BaAgBi (P63/mmc): calculated and measured properties

Lattice constant a
- calculated, r²SCAN: 4.983 Å
- calculated, GGA-PBE: 5.017 Å
- calculated, GGA-PBEsol: 4.921 Å
- expt.: 4.949 Å (powder XRD)
- expt.: 4.942 Å (293 K, diffraction)

Lattice constant c
- calculated, GGA-PBE: 9.433 Å
- calculated, GGA-PBEsol: 9.122 Å
- calculated, r²SCAN: 9.347 Å
- expt.: 9.132 Å (powder XRD)

Volume
- calculated, GGA-PBE: 34.15 Å³/atom
- calculated, PET-OMAD-S (machine-learned potential): 32.08 Å³/atom
- calculated, SevenNet-l3i5+D3(BJ) (machine-learned potential): 32.43 Å³/atom
- calculated, HSE: 33.62 Å³/atom
- calculated, MACE-MPA-0 (machine-learned potential): 33.64 Å³/atom
- calculated, HISS: 33.27 Å³/atom
- calculated, r2SCAN+rVV10: 32.68 Å³/atom
- calculated, GAM: 36.85 Å³/atom
- calculated, optB88-vdW: 34.35 Å³/atom
- calculated, RPBE: 35.72 Å³/atom
- calculated, r²SCAN: 33.51 Å³/atom
- calculated, DFT-LDA: 30.88 Å³/atom
- calculated, GGA-PBEsol: 31.92 Å³/atom
- calculated, PBE+rVV10L: 33.13 Å³/atom
- expt.: 32.17 Å³/atom (293 K, diffraction)
- expt.: 32.39 Å³/atom (diffraction)